Tm9Fe10Ge10 (Immm): calculated and measured properties

Volume. Measurements give 17.19 Å³/atom (diffraction). Calculations give 17.38 Å³/atom with r2SCAN meta-GGA.